Calculated properties

With GGA-PBEsol, we obtain for tetragonal Zn2SeTe (P-4m2) (+0.5% biaxial strain in the (100) plane) a calculated lowest direct band-gap energy E_dir of 0.851 eV. In experiments on unstrained ZnSe0.5Te0.5 (alloy, F-43m), the band gap is 2.12 eV. Calculations on rhombohedral Sc2LuLaO6 (R3) with GGA-PBEsol yield a calculated lowest direct band-gap energy E_dir of 4.178 eV. With HSE, we obtain for orthorhombic Al2Ga2InP5 (Imm2) (-1.2% biaxial strain in the (010) plane) a calculated lowest direct band-gap energy E_dir of 2.096 eV. With GGA-PBE, we obtain for monoclinic Cd4S2SeTe (Cm) a calculated lowest direct band-gap energy E_dir of 0.644 eV. With GGA-PBEsol, we obtain for TlBr (F-43m) (on the lattice of TlCl) a calculated lowest direct band-gap energy E_dir of 2.616 eV. As measured, unstrained TlBr (Pm-3m) has a smallest direct gap of 3.05 eV (optical). With PBE+D3(BJ), we obtain for ZnTe (F-43m) (+1% biaxial strain in the (001) plane) a calculated lowest direct band-gap energy E_dir of 1.245 eV. Measurements on unstrained ZnTe (cubic, F-43m) find a band gap of 2.26 eV (300 K). With TPSS, we obtain for trigonal PtRb2Si2 (P-3m1) a calculated lowest direct band-gap energy E_dir of 0.225 eV. Calculations on w-BN (P63mc) (+3.38% shear strain between [1-100] and [11-20]) with HSE yield a calculated lowest direct band-gap energy E_dir of 9.528 eV. As measured, BN (hexagonal (layered), P63/mmc) has a smallest direct gap of 6.42 eV (film, 300 K, photocurrent excitation spectroscopy). Calculations on RbAgBr2 (P-3m1) with HSE06+D3(BJ) yield a calculated lowest direct band-gap energy E_dir of 3.680 eV. With HSE06@PBE, we obtain for orthorhombic SnSiO4 (Pmn21) a calculated lowest direct band-gap energy E_dir of 3.519 eV. Calculations on pyrite-type TiO2 with GGA-PBE yield a calculated lowest direct band-gap energy E_dir of 1.737 eV. Measurements on TiO2 (anatase, I41/amd) find a smallest direct gap of 3.5 eV. Calculations on zincblende SnC with r2SCAN+rVV10 yield a calculated lowest direct band-gap energy E_dir of 0.994 eV.